Calculated properties

Calculations on VCoAs in Pnma with r2SCAN yield a mass per unit volume of 7.95 g/cc, an E_hull (compound itself excluded from the hull) of -1 meV atom⁻¹ and an atomisation energy per atom of 4.53 eV/atom. When ZrO2 (baddeleyite, P21/c) is measured, the formation enthalpy is -1100.6 kJ/mol, or -3.8022 eV/atom (298 K). With r2SCAN, we obtain for monoclinic ZrO₂ (no spin) an E_form of -3.74 eV/atom. Calculations on ordered Mg₀.₂Hg₀.₈Te in P3m1 with HSE06 yield a computed min. direct gap of 0.29 eV and a computed SOC-corrected band gap of 0.00 eV. With the study of a defect (r²SCAN+rVV10, against HSE06's band edges), we obtain for a Sb-for-S substitution in 2H-WS₂ in P6₃/mmc an energy of formation of the defect with the Fermi energy at the gap centre, in the growth limit that favours it of 0.98 eV. Calculations on VCl₃·6H₂O in P2₁/c with r²SCAN+rVV10 (remark: the magnetic order is undecided) yield a largest atom-resolved magnetic moment of 1.53 Bohr magnetons, a magnetization of 0.10 T and a lowest energy among non-FM spin configurations, referenced to FM of 0.0 meV per magnetic atom. Calculations on YMnSi in P4/nmm (no spin) with r²SCAN+rVV10 yield a mass per unit volume of 5.37 g/cc, an atomisation energy per atom of 4.56 eV/atom and a density of states at the Fermi energy of 1.134 per eV per atom. Experimentally, BiAgS2 (alloy, Fm-3m) has a band gap of 0.79 eV (photothermal deflection spectroscopy). Calculations on BiAgS₂ in R3̄m with optB86b-vdW yield a computed E_g of 0.43 eV. With r²SCAN+rVV10, we obtain for wurtsalt ZrZnN₂ in P3m1 (remark: no self-trapped carrier was found) an energy gain upon hole self-trapping of 0.00 eV. Calculations on Eu₂SiS₄ in P2₁/m with r2SCAN yield a magnetization M of 2.00 Bohr magnetons per atom. With r²SCAN+rVV10, we obtain for Ge₃AsTe₆ in P2₁/m a shear elastic modulus of 14 GPa and a Young's modulus of 37 GPa. With r2SCAN, we obtain for In17WMo3O36 in P1 a mass per unit volume of 7.16 g/cc, an E_hull (compound itself excluded from the hull) of 55 meV atom⁻¹ and an atomisation energy per atom of 4.82 eV/atom. Calculations on Ni₅P in C2/m with r2SCAN yield an atomic volume of 10.5 Å³ per atom.